Computed values

AuCu3-type lanthanum tristannide by PBE+D3 -> bulk modulus B 59 GPa [measured: bulk modulus 51.5 GPa (295 K, from elastic constants of the neutron phonon dispersion)]
theta-aluminium oxide, (001) biaxial strain, ε = -4.5% by r2SCAN -> mean atomic volume 8.8 Å³/atom [measured: unstrained Al2O3 (C2/m): volume 9.37 Å³/atom (diffraction)]